Computed values

NaAlAsH (P63mc) (+2% uniaxial strain along [11-20], other dimensions held) was studied in WC, where its E_strain equals 2.031 meV/atom and its applied uniaxial stress (σ > 0 for tension) equals 1.874 GPa.
PdPtZnZr (I-4m2, No. 119) was studied in DFT (PBEsol) (remark: without LO-TO splitting), where its highest phonon wavenumber at q = 0 (without LO–TO splitting) equals 220 1/cm.
Within hybrid DFT (HSE06), AgAuIn4 (P4/mmm, No. 123) is found to have a softest optical mode frequency at q = 0 (negative if unstable) of 53.30 1/cm.
Within DFT (LDA), BaBi2O4 (C2/m, No. 12) (+1.2% biaxial strain parallel to (100)) is found to have an E_strain of 1.185 meV/atom and an average in-plane normal stress (+ tensile, − compressive) of 0.881 GPa.
In the lab, CuGaS2 (I-42d) shows a volume of 18.75 Å³/atom (diffraction). chalcopyrite CuGaS2 (I-42d) was studied in BEEF-vdW, where its V/N equals 19.5 Å³ per atom.
Within PET-MAD-S 1.6+D3(BJ) (machine-learned potential), ordered AlTe0.25Se0.25S0.5 (R3m, No. 160) (remark: without LO-TO splitting) is found to have a highest phonon wavenumber at q = 0 (without LO–TO splitting) of 456 1/cm.
ordered Sc0.375In0.375Ga0.25N (P2/m, No. 10) (-2.4% biaxial strain parallel to (010)) was studied in r2SCAN+D3(BJ)+SOC, where its E_strain equals 18.33 meV/atom and its average in-plane normal stress (+ tensile, − compressive) equals -11.22 GPa.
C6H4ClNO2 (P1, No. 1) (at 1 GPa) was studied in HSE06+D3(BJ), where its computed minimum direct band gap equals 4.545 eV.
BeRu3Ti4 (Im-3m, No. 229) was studied in DFT (LDA) (remark: doubtful: it includes the strain energy of another functional's geometry), where its ΔH_mix relative to BeTi (Pm-3m) and RuTi (Pm-3m) equals 27.45 meV/atom.
AgPdTi2 (Fm-3m, No. 225) was studied in DFT (r2SCAN), where its enthalpy of formation equals -0.16 eV/atom.
Within WC, Cr2WRh9 (P-3m1) is found to have a density of electronic states g(E) within roughly 0.4 eV on either side of the Fermi level of 0.946 states/eV per atom, a spin polarization near E_F of 31.60 % and a maximum spin magnetic moment on a single atom of 2.193 Bohr magnetons.
Within LAK, ZrAuIn2 (P4/mmm) is found to have a density of electronic states g(E) within roughly 0.2 eV on either side of the Fermi level of 0.393 states/eV per atom and a mean magnitude of the group velocity on the Fermi surface of 6.105 10⁵ m/s.
AgScSiSn (Pmmm, No. 47) was studied in DFT (r2SCAN), where its density of electronic states g(E) within roughly 0.2 eV on either side of the Fermi level equals 0.412 states/eV per atom, its mean magnitude of the group velocity on the Fermi surface equals 6.970 10⁵ m/s, its direction-averaged ω_p equals 6.285 eV and its direction-averaged ρλ equals 10.92 10⁻¹⁶ Ω m².
Within DFT (LDA), ordered Ba0.5Sr0.5GaSi (P4mm, No. 99) is found to have a V/N of 24.8 Å³ per atom.
ordered PbHf0.5Zr0.5O3 (P1, No. 1) (at 6 GPa) was studied in DFT (PBEsol), where its softest optical mode frequency at q = 0 (negative if unstable) equals 14.36 1/cm.
Within optB88-vdW, CGe4Si3 (Pm, No. 6) (-1.2% biaxial strain parallel to (100)) is found to have a density of electronic states g(E) within roughly 0.2 eV on either side of the Fermi level of 0.124 states/eV per atom.
Within hybrid DFT (HSE06), GaO4V (I4_1/a, No. 88) (remark: doubtful: it relaxed to a cell whose proportions differ from the given one's by over 8%) is found to have a computed minimum direct band gap of 4.623 eV, a hole effective mass (harmonic mean over directions) of 5.009 m0, a G_H of 25.53 GPa, an E_VRH of 62.51 GPa, a stiffness matrix element C11 of 159.7 GPa and a stiffness matrix element C12 of 98.55 GPa.
Br2ILa (Cmcm, No. 63) was studied in hybrid DFT (HSE06) (remark: doubtful: it relaxed to a cell whose proportions differ from the given one's by over 8%), where its computed band gap equals 3.55 eV.
Experimentally, unstrained Mg2SiO4 (forsterite, olivine, Pnma) has a band gap of 8.8 eV (approximate). Mg2SiO4 (Fd-3m) (+3% uniaxial strain along [111]) was studied in DD-RSH-CAM, where its computed minimum direct band gap equals 8.875 eV.
HgMoO4 (C2/c, No. 15) (uniaxial strain ∥ [100]: +2.4%) was studied in hybrid DFT (HSE06), where its computed band gap equals 3.38 eV.
Experiment gives In0.5Al0.5N (alloy, wurtzite, P63mc) an optical gap of 2.56 eV (film, sputtered on sapphire, degenerate n-type 10^20-10^21 cm-3, Burstein-Moss shifted). Within DD-PBE0, ordered In0.5Al0.5N (R-3m, No. 166) (at 2.5 GPa) is found to have a computed minimum direct band gap of 3.479 eV.
Within LDA (VWN), Fe2GdSi2 (I4/mmm, No. 139) (with the lattice vectors of LaFe2Si2) is found to have a density of electronic states g(E) within roughly 0.2 eV on either side of the Fermi level of 0.943 states/eV per atom, a spin polarization near E_F of 1.08 % and a maximum spin magnetic moment on a single atom of 6.941 Bohr magnetons.
Within PET-OMat-S (machine-learned potential), As4BIn4Sb (R3m, No. 160) is found to have a V/N of 27.8 Å³ per atom.
ZrCu2Ga (P63/mmc) (on the lattice of ZrCu2Sn) was studied in DFT (r2SCAN), where its mean nearest-neighbor separation equals 2.651 Å and its ⟨d⟩ from the Ga site to its 6 NNs equals 2.596 Å.
Within hybrid DFT (HSE06), VRuGe (P-6m2) (on the lattice of NbRuGe) is found to have a density of electronic states g(E) within roughly 0.2 eV on either side of the Fermi level of 0.515 states/eV per atom and a mean magnitude of the group velocity on the Fermi surface of 5.314 10⁵ m/s.
Sr4Sb2O (I4mm) (-1.2% biaxial strain in the (001) plane) was studied in DFT (r2SCAN), where its computed minimum direct band gap equals 1.438 eV.
Within rVV10, ordered HfS1.5Se0.5 (Pm, No. 6) (-1.5% biaxial strain parallel to (100)) is found to have a computed band gap of 0.61 eV.
Within PET-MAD-S 1.6 (machine-learned potential), B2BaMgS6Sr (Cm, No. 8) is found to have an enthalpy of formation of -1.48 eV/atom.
K3In2Cl5 (I4/mmm) was studied in mBEEF, where its hole effective mass (harmonic mean over directions) equals 0.587 m0.
Within DFT (r2SCAN), Cu7Rh (Fm-3m, No. 225) (remark: without LO-TO splitting) is found to have a highest phonon wavenumber at q = 0 (without LO–TO splitting) of 278 1/cm.
CSi5 (P3m1, No. 156) (+1.6% biaxial strain parallel to (0001)) was studied in hybrid DFT (HSE06), where its computed band gap equals 0.00 eV.
BiCu2Hg (Pmmn, No. 59) was studied in hybrid DFT (HSE06), where its density of electronic states g(E) within roughly 0.2 eV on either side of the Fermi level equals 0.271 states/eV per atom.